How well do first-principles methods describe TlCu2O2 (Imma)?

Volume. Calculations give 14.5 Å³/atom with HSE06+D3, 15.07 Å³/atom with r2SCAN+U and 15.02 Å³/atom with DFT-r2SCAN. In the lab it is 14.99 Å³/atom (diffraction).